According to DFT-HSE06, NdTa3O9 [P21/m] has an ε$_{inf}$ of 4.52, a n of 2.13, a linear birefringence of 0.117, a R (below E$_{g}$) of 0.130 and an electronic polarizability of 21.6 Å³ per formula unit.
According to DFT-r2SCAN, alarsite (aluminum arsenate) has an ε$_{inf}$ of 2.56, a lattice contribution to the static dielectric constant of 2.37, a n of 1.60, a linear birefringence of 0.014, a R (below E$_{g}$) of 0.053 and an electronic polarizability of 6.75 Å³ per formula unit. As measured, AlAsO4 (P3121) has a refractive index of 1.596 (trigonal, at 589.6 nm).
According to r2SCAN and r2SCAN+rVV10, monoclinic ErBa$_{2}$Cl$_{7}$ [P2$_{1}$/c, No. 14] has an ε$_{inf}$ of 3.18, a lattice contribution to the static dielectric constant of 5.54, a n of 1.78, a linear birefringence of 0.021, a R (below E$_{g}$) of 0.079 and an electronic polarizability of 27.4 Å³ per formula unit.
At the DFT-r2SCAN level, orthorhombic calcium hafnate (CaHfO$_{3}$) [Cmcm, No. 63] (remark: has imaginary modes) shows an ε$_{inf}$ of 4.08, a n of 2.02, a linear birefringence of 0.018, a R (below E$_{g}$) of 0.114, an electronic polarizability of 7.78 Å³ per formula unit and a highest polar LO phonon frequency of 747 cm-1.
At the r2SCAN and r2SCAN+rVV10 level, tetragonal SnPb$_{3}$Te$_{4}$ [P4/mmm, No. 123] (remark: has imaginary modes) shows an ε$_{inf}$ of 28.2, a n of 5.31, a linear birefringence of 0.054, a R (below E$_{g}$) of 0.467, an electronic polarizability of 57.8 Å³ per formula unit and a highest polar LO phonon frequency of 122 cm-1. Experiment gives Sn0.25Pb0.75Te (alloy, Fm-3m) an electronic permittivity of 38 (film, 300 K, infrared reflectivity).
According to DFT-r2SCAN, monoclinic dysprosium tungstate (Dy$_{2}$W$_{3}$O$_{12}$) [C2/c, No. 15] has an ε$_{inf}$ of 3.89, a lattice contribution to the static dielectric constant of 6.88, a n of 1.97, a linear birefringence of 0.048, a R (below E$_{g}$) of 0.107 and an electronic polarizability of 26.7 Å³ per formula unit.
According to r2SCAN+U and HSE06, FePdF6 [R-3] has an ε$_{inf}$ of 3.23, a lattice contribution to the static dielectric constant of 3.62, a n of 1.80, a linear birefringence of 0.065, a R (below E$_{g}$) of 0.081 and an electronic polarizability of 10.3 Å³ per formula unit.
According to DFT-HSE06, tetragonal Ba$_{8}$As$_{5}$F [I$\bar{4}$, No. 82] has an ε$_{inf}$ of 7.61, a n of 2.76, a linear birefringence of 0.105, a R (below E$_{g}$) of 0.219 and an electronic polarizability of 77.9 Å³ per formula unit.
At the r2SCAN and PBEsol+U level, monoclinic PuKP$_{2}$S$_{7}$ [P2$_{1}$/c, No. 14] shows an ε$_{inf}$ of 5.05, a lattice contribution to the static dielectric constant of 3.58, a n of 2.25, a linear birefringence of 0.297, a R (below E$_{g}$) of 0.148 and an electronic polarizability of 37.6 Å³ per formula unit.
According to DFT-r2SCAN, monoclinic Pd$_{3}$Sr$_{2}$O$_{8}$ [C2/m, No. 12] has an ε$_{inf}$ of 6.11, a lattice contribution to the static dielectric constant of 4.49, a n of 2.47, a linear birefringence of 0.624, a R (below E$_{g}$) of 0.180 and an electronic polarizability of 27.0 Å³ per formula unit.
At the DFT-HSE06 level, rhombohedral iron orthosilicate (Fe$_{2}$SiO$_{4}$) [R$\bar{3}$, No. 148] shows an ε$_{inf}$ of 3.86, a n of 1.97, a linear birefringence of 0.025, a R (below E$_{g}$) of 0.106 and an electronic polarizability of 8.18 Å³ per formula unit. Experiment gives Fe2SiO4 (Pnma) an electronic permittivity of 3.55 (along c, 295 K, oscillator fit to polarized infrared reflectance). Experiment gives Fe2SiO4 (fayalite, Pnma) a refractive index of 1.86 (at 589 nm, single value) and a size of the birefringence of 0.05 (at 589 nm, gamma minus alpha).
According to DFT-r2SCAN, AgMgF3 [Pnma] has an ε$_{inf}$ of 2.58, a lattice contribution to the static dielectric constant of 5.86, a n of 1.61, a linear birefringence of 0.003, a R (below E$_{g}$) of 0.054 and an electronic polarizability of 4.90 Å³ per formula unit.
At the DFT-HSE06 level, β-rhenium tetrachloride shows an ε$_{inf}$ of 4.36, a n of 2.09, a linear birefringence of 0.408, a R (below E$_{g}$) of 0.124 and an electronic polarizability of 15.0 Å³ per formula unit.
At the DFT-HSE06 level, Nd3MnGaS7 [P63] shows an ε$_{inf}$ of 6.46, a n of 2.54, a linear birefringence of 0.032, a R (below E$_{g}$) of 0.190 and an electronic polarizability of 41.2 Å³ per formula unit.
According to r2SCAN and HSE06, cubic V$_{4}$MnSe$_{8}$ [F$\bar{4}$3m, No. 216] has an ε$_{inf}$ of 14.7, a lattice contribution to the static dielectric constant of 1.36, a n of 3.83, a linear birefringence of 0.000, a R (below E$_{g}$) of 0.343 and an electronic polarizability of 54.0 Å³ per formula unit.
According to r2SCAN and r2SCAN+rVV10, rhombohedral LaNaSe$_{2}$ [R$\bar{3}$m, No. 166] has an ε$_{inf}$ of 5.37, a lattice contribution to the static dielectric constant of 8.01, a n of 2.32, a linear birefringence of 0.258, a R (below E$_{g}$) of 0.158 and an electronic polarizability of 15.9 Å³ per formula unit.